Computed values

With r2SCAN, we obtain for AlBP₂ (P3m1) (+1% equibiaxial strain in (0001)) an a-axis lattice constant of 3.543 Å, a length of lattice vector c of 17.89 Å, a mass density of 2.555 g/cm3, a mean distance to the closest neighbouring atom of 2.107 Å, a smallest first-neighbour distance of boron of 1.983 Å and a longest center-to-vertex distance in the B coordination polyhedron of 2.143 Å.

With r2SCAN, we obtain for FeGa3 (P42/mnm) (+2% biaxial strain in the (001) plane) an a-axis lattice constant of 6.310 Å, a length of lattice vector c of 6.355 Å, a mass density of 6.957 g/cm3, a mean distance to the closest neighbouring atom of 2.378 Å, a smallest first-neighbour distance of iron of 2.377 Å and a longest center-to-vertex distance in the Fe coordination polyhedron of 2.806 Å. When unstrained FeGa3 (tetragonal FeGa3 type, P42/mnm) is measured, a = 6.263, c = 6.555 Å (powder, X-ray diffraction).